According to AM05, neutral interstitial potassium (K_i) in dipotassium pentafluoroaluminate (K2AlF5) (P4/mmm, tetragonal) (cell size N_atoms = 32) (remark: doubtful) has a total spin moment m_s of the cell of 0.111 μB and a maximum atom-resolved spin moment of 0.013 μB.
In experiments on TiO2 (P42/mnm), the volume is 10.41 Å³/atom (diffraction). According to MACE-MPA-0 (machine-learned potential), titanium(IV) oxide (TiO2) (P4_2/nmc, tetragonal) has a cell volume per atom of 10.5 Å³ per atom.